Calculated properties

At the HSE06 hybrid DFT level, Ga8P4As3Sb [P3m1] (+2% uniaxial strain along [11-20]) shows a computed band-gap energy of 0.2 eV. At the GGA-PBEsol level, I3 Sc1 [P6₃/m, hexagonal] shows a computed band-gap energy of 1.5 eV. At the PBE0@PBE level, Cl1 K1 O4 [P4₂/nmc, tetragonal] shows a computed band-gap energy of 8.4 eV. As measured, Cl1 K1 O4 (Pnma) has a band gap of 6.0 eV (approximate value). According to QSGW, HfPtSSe3 [Pm] has a computed band-gap energy of 1.1 eV. According to HSE03, AgPAsN [C2] (C2 order with 50% unlike pairs) (remark: doubtful: the cells may differ in a second way, such as a distortion that only some of them made, so their differences needn't come from the stated change) has a computed band-gap energy of 0.0 eV. According to HSE06 hybrid DFT, As2 Ba2 Ni1 [I4/mmm, tetragonal] (remark: doubtful) has a computed band-gap energy of 0.6 eV. At the GGA-PBEsol level, Ga4 In2 P1 Sb5 [P3m1, trigonal] shows a computed band-gap energy of 0.0 eV. According to PBEsol+DMFT, Ir3 Ni2 Pd2 [R3m, rhombohedral] has a computed band-gap energy of 0.0 eV. According to evGW0@r²SCAN, Al2 Se1 Te1 [P3m1, trigonal] has a computed band-gap energy of 2.0 eV. At the GGA-PBEsol level, La1 O3 Sc1 [P2/c, monoclinic] (on the lattice of LaLuO3) shows a computed band-gap energy of 3.3 eV. As measured, unstrained La1 O3 Sc1 (Pnma) has a band gap of 6.0 eV (onset of optical conductivity). According to N12, Cd1 Hg1 S4 Zn2 [C2, monoclinic] has a computed band-gap energy of 1.3 eV. According to HSE06 hybrid DFT, As2 Bi1 La4 Sb1 [P2/m, monoclinic] (+1.2% uniaxial strain along [100]) has a computed band-gap energy of 0.0 eV. At the HSE06 hybrid DFT level, K2 S1 Se1 Te1 Zn2 [Cm, monoclinic] (on the lattice of K2Cd2STeSe) shows a computed band-gap energy of 2.4 eV. At the HSE12s level, Co4 Fe4 Ge3 Si1 [Cm, monoclinic] shows a computed band-gap energy of 0.0 eV. At the GW (G0W0@HSE06) level, As1 N3 O2 Si4 [P1, triclinic] (P1 order with 46% unlike pairs) shows a computed band-gap energy of 5.3 eV. According to HLE17, Mo1 Nb1 Si1 [Pnma, orthorhombic] has a computed band-gap energy of 0.0 eV. At the rev-vdW-DF2 level, C10 Hg1 Mn2 O10 [P-1, triclinic] (at 3 GPa) shows a computed band-gap energy of 3.0 eV. At the rev-vdW-DF2 level, Ag1 Al3 Ba2 Cd4 [P-4m2, tetragonal] shows a computed band-gap energy of 0.0 eV. According to mBJ, Mg3 P2 [C2/m, monoclinic] has a computed band-gap energy of 2.1 eV. As measured, Mg3 P2 (Ia-3) has a band gap of 1.6 eV (approximate value). According to HSE06 hybrid DFT, Au1 I4 Tl1 [C2/m, monoclinic] has a computed band-gap energy of 1.3 eV. According to DD-r²SCANH, Al2 B1 Cu4 In1 S8 [C2, monoclinic] (+1% biaxial strain in the (001) plane) has a computed band-gap energy of 2.7 eV. According to TM, Al1 Co1 Fe2 Sc2 [C2/m, monoclinic] has a computed band-gap energy of 0.0 eV. According to HSE06+D3(BJ), C₆H₁₄O₅ [C2, monoclinic] (at 3 GPa) has a computed band-gap energy of 7.6 eV. At the DFT-LDA level, C15 NpOs₂ shows a computed band-gap energy of 0.0 eV. When NpOs2 (Fd-3m) is measured, the band gap is 0 eV (a metal, no gap).